First-principles data

TaHfSi₂ (R3̄m), ε_[112̄0] = -1%, uniaxial; PET-OMat-S (machine-learned potential); V/N 18.0 Å^3/atom
Si₅Ge₂Sn₃ (R3m), -1.5% equibiaxial strain in (0001); PET-OMAD-S (machine-learned potential); V/N 23.9 Å^3/atom
NbTiC₂ (P4/mmm); PET-OMAD-S (machine-learned potential); V/N 10.5 Å^3/atom
Ag4TeO5 (P-1); DFT-PBEsol; V/N 13.8 Å^3/atom
Li₃Ge₂ (P4/mbm); DFT-PBEsol; V/N 16.5 Å^3/atom
Pt₄GeHf (P6̄m2); DFT-r2SCAN; V/N 16.3 Å^3/atom
GeSi₃O₈ (Cmmm); DFT-PBEsol; V/N 8.2 Å^3/atom
CdTe (P6422); PET-MAD-S 1.6 (machine-learned potential); V/N 31.4 Å^3/atom [experiment: CdTe (F-43m): volume = 34.01 Å³/atom (diffraction)]